{"compound": "Al2 O5 Zr1", "space_group": "#63", "system": "ε_biax = -1% in the (001) plane", "method": "OFR2", "atomic volume [Å³/atom]": 11.0}
{"compound": "Ag1 Al1 S2", "space_group": "#115", "method": "DFT (PBEsol)", "atomic volume [Å³/atom]": 20.7, "expt.": "Ag1 Al1 S2 (P3m1): volume = 18.14 Å³/atom (diffraction)"}
{"compound": "C3 Hf2 Zr1", "space_group": "#139", "method": "r2SCAN+SOC", "calculated VBM–CBM gap [eV]": 0.00}
{"compound": "Cr3N", "space_group": "P6322", "system": "-4.5% biaxial strain in the (0001) plane, other dimensions held", "method": "DFT (PBEsol)", "frequency of the lowest Γ-point optical mode (negative values denote imaginary frequencies) [cm-1]": 166.2}